SevenNet-l3i5 (machine-learned potential) predicts that Cu<sub>2</sub>Al<sub>5</sub> [P6<sub>3</sub>/mmc] has a ΔE<sub>f</sub> of -0.11 eV/atom. DFT (r2SCAN) gives ZrGeO<sub>4</sub> [P4/mmm] a ΔE<sub>f</sub> of -2.25 eV/atom. PBE+SOC predicts that a two-dimensional (2D) nanosheet of WPtS<sub>4</sub> (remark: doubtful: it includes the strain energy of another functional's geometry) has a ΔE<sub>f</sub> of -0.28 eV/atom. PET-OMAD-S (machine-learned potential) gives MoC<sub>2</sub> [P6<sub>2</sub>22] a ΔE<sub>f</sub> of 1.12 eV/atom. SevenNet-l3i5 (machine-learned potential) gives AuAlSe<sub>2</sub> [P3m1] a ΔE<sub>f</sub> of -0.38 eV/atom. rev-vdW-DF2 gives Sn<sub>4</sub>S<sub>2</sub>SeTe [Pm] a ΔE<sub>f</sub> of -0.46 eV/atom. DFT (r2SCAN) predicts that NbIrAl<sub>2</sub> [I-4m2] has a ΔE<sub>f</sub> of -0.54 eV/atom. DFT-PBE gives Ca<sub>2</sub>ZrTiO<sub>6</sub> [P4/mmm] a ΔE<sub>f</sub> of -3.09 eV/atom. SevenNet-0+D3(BJ) (machine-learned potential) predicts that Cs<sub>2</sub>PdF<sub>6</sub> [Fm-3m] has a ΔE<sub>f</sub> of -2.12 eV/atom. PET-MAD-S 1.6 (machine-learned potential) predicts that MgCu<sub>2</sub>HfTe<sub>4</sub> [I-4] has a ΔE<sub>f</sub> of -0.52 eV/atom. Experimentally, ZrTiO4 (alloy, Pbcn) has a formation enthalpy of -2024 kJ/mol (298 K, oxide-melt solution calorimetry). MACE-MPA-0 (machine-learned potential) gives ZrTiO<sub>4</sub> [P2<sub>1</sub>] a ΔE<sub>f</sub> of -3.30 eV/atom. DFT-PBE gives BiCrO<sub>3</sub> [P4mm] (remark: not the ground state) a ΔE<sub>f</sub> of -1.48 eV/atom. PET-OMAD-S (machine-learned potential) predicts that NaCu4Se3 [P4/mmm] has a ΔE<sub>f</sub> of -0.29 eV/atom. rSCAN gives a sheet of WMoTe4 (remark: doubtful: it includes the strain energy of another functional's geometry) a ΔE<sub>f</sub> of -0.17 eV/atom. PBE+D3 gives Ge<sub>9</sub>Si [R3m] a ΔE<sub>f</sub> of 0.01 eV/atom. Measurements on WSi2 (I4/mmm) find a formation enthalpy of -92 kJ/mol (MoSi2-type, C11b, 298 K). DFT-PBE gives tetragonal WSi<sub>2</sub> [I4/mmm] a ΔE<sub>f</sub> of -0.33 eV/atom.